face-centered tetragonal indium | RPBE | volume 28 Å³ per atom [expt.: volume 26.14 Å³/atom (diffraction)]
Al4Ni3Pt (P4/mmm), point defect V_{Al}[0] (13-fold site), supercell of 32 atoms | GGA-PBEsol | density of states within about 0.4 eV of the Fermi level 0.438 states/eV per atom
WGeSi (I4mm), point defect Hf_{W}, substitution level 1/9 | GGA-PBE | substitution energy -0.5 eV
MoVN2 (P-3m1), (10-10) face, 7.2 Å thick film | GGA-PBEsol | work function 4.5 eV
AlScN2 (Pmmn), (010) face, 10.9 Å thick film | GGA-PBE (remark: doubtful: it includes the strain energy of another functional's geometry) | surface energy 0.9 J/m²
AgAuPt3 (P-1) | GGA-PBEsol | density 18.88 g/cm³ | mean distance to the nearest neighbour 2.750 Å | lattice constant a 4.915 Å | lattice constant b 5.583 Å | lattice constant c 6.262 Å | mean distance from Au to its 12 nearest neighbours 2.813 Å
NbTaYLaO8 (P2) | SevenNet-l3i5 (machine-learned potential) | volume 13 Å³ per atom
GaInN2 (P3m1), (11-20) face, 6.7 Å thick film | LDA | electron affinity 5.0 eV
ferroelectric lithium tantalate, (11-20) face, 5.1 Å thick film | PBE0@PBE | electron affinity 1.5 eV
HfNbCN (P3m1) | SevenNet-l3i5 (machine-learned potential) | bulk modulus 295 GPa
Sb (antimony), slab model of the (0001) surface, film thickness ~15 Å | LDA (VWN) (remark: doubtful) | density of states within about 0.2 eV of the Fermi level 0.125 states/eV per atom
NaAgSc2Te4 (P4/mmm), I substituting for Te (next to 2 Ag and 4 Sc), 1 in 16 | r²SCAN | density of states within about 0.4 eV of the Fermi level 0.261 states/eV per atom
TiSTe, point defect Te_{Ti}[0] in a sheet, +3% in-plane biaxial strain, 36-atom supercell | AM05 (remark: doubtful) | electron affinity 4.8 eV
SiGe7 (P-43m) | GFN1-xTB (tight binding) | volume 24 Å³ per atom
Al6TaTi (P4/mmm), vanadium atom occupying a titanium lattice site, biaxial ε∥ = +1% on (001), doping level 1/4 | GGA-PBE | lattice constant a 3.887 Å | lattice constant c 8.530 Å | mean distance from the doped site to its 12 nearest neighbours 2.815 Å | change in volume per atom -0.583 %
Ga3InCu4O8 (P2/m), point defect Sn_{Ga} (site 1 of 3), substitution level 1/6 | rev-vdW-DF2 (remark: doubtful: it includes the strain energy of another functional's geometry) | substitution energy 2.2 eV
SnGe2O6 (C2) | WC (remark: doubtful: it includes the strain energy of another functional's geometry) | energy of mixing from GeO2 and SnO2 in the R32 structure -5.940 meV/atom
corundum-type rhodium(III) oxide | MACE-MPA-0 (machine-learned potential) | volume 11 Å³ per atom
Ti2NbCN2 (Immm), (001) surface, 9.1 Å film | GGA-PBEsol | surface energy 2.7 J/m²
NbTaC2 (R-3m), point defect V_{Nb}[0], 28-site supercell, all Δμ = 0 relative to the elemental phases | GGA-PBEsol | defect formation energy 4.5 eV
FeCo (P-6m2), (11-20) face, 3.6 Å thick film | GGA-PBE | work function 3.3 eV
Mo2WS3Se3 (Cm), nanosheet, 1 ML | HSE06@PBE | theoretical smallest direct gap 2.223 eV
MgCuO2 (Pmn21), (100) surface, 5.0 Å film | GGA-PBE | net moment 0.2 μB per atom
rocksalt yttrium arsenide (Fm-3m) | GGA-PBE | density of states within about 0.4 eV of the Fermi level 0.114 states/eV per atom
SnSi3 (Pmma), (100) surface, 5.9 Å film, hydrogen-capped | PET-OMAD-S (machine-learned potential) | surface energy relative to the bulk and H2 molecules 0.162 J/m²
W4Mo (Fmmm), (010) surface, 6.7 Å film | GGA-PBEsol | density of states within about 0.2 eV of the Fermi level 0.919 states/eV per atom
ZrGeO4 (Cmmm), (010) surface, 10.1 Å film | SevenNet-0+D3(BJ) (machine-learned potential) | surface energy 1.4 J/m²
SiSe2 (I-42d) | LDA | volume 24 Å³ per atom [expt.: SiSe2 (Ibam): volume 28.25 Å³/atom (diffraction)]
La2O2Te (lanthanum oxytelluride) (I4/mmm), (101) face, 7.9 Å thick film | GGA-PBE | mean distance to the nearest neighbour 2.501 Å | distance between the film's outermost nuclei 6.099 Å | shortest distance between two atoms 2.239 Å
CdPbI4 (R-3m), point defect V_{I}[0] (next to 3 Cd), 24-site supercell, all Δμ = 0 relative to the elemental phases | PBE+D3 | defect formation energy 3.3 eV
TiSiO4 (titanium orthosilicate) (C2) | r2SCAN+SOC | volume 17 Å³ per atom
β-germanium nitride, (0001) face, 7.8 Å thick film | PET-OMAD-S+D3(BJ) (machine-learned potential) | surface energy 2.4 J/m²